DFT results

1. AuCu3-type YIn$_3$: GGA-PBEsol cell volume per atom 23.6 Å³/atom [experiment: volume 24.33 Å³/atom (diffraction)]
2. CuO$_2$ (Cmcm): r2SCAN+D3(BJ) longest Cu bond length in the first coordination shell 1.995 Å
3. Ba$_2$PNbO$_6$ (P4/mmm): MACE-MPA-0 (machine-learned potential) (remark: doubtful: it relaxed to a cell whose proportions differ from the given one's by over 8%) cell volume per atom 14.8 Å³/atom
4. AlV$_3$O$_6$ (R3), +1.2% [0001] uniaxial strain: SevenNet-0 (machine-learned potential) strain energy per atom 0.716 meV per atom, applied uniaxial stress (σ > 0 for tension) 1.900 GPa
5. Ni$_2$AgCu$_3$ (Pm): PET-OMat-S (machine-learned potential) (remark: without LO-TO splitting) highest Γ-point phonon frequency 267 cm-1
6. Co$_3$NiSiGe (Pm), (010) biaxial strain, ε = +1.5%: GGA-PBE magnetic moment per atom 0.29 μ_B/atom
7. CdRuPBi (R3m): DFT-LDA (remark: doubtful: it includes the strain energy of another functional's geometry) enthalpy of formation 0.10 eV per atom
8. ordered AlP$_{0.5}$Sb$_{0.5}$ (R3m): PET-OMat-S (machine-learned potential) cell volume per atom 25.3 Å³/atom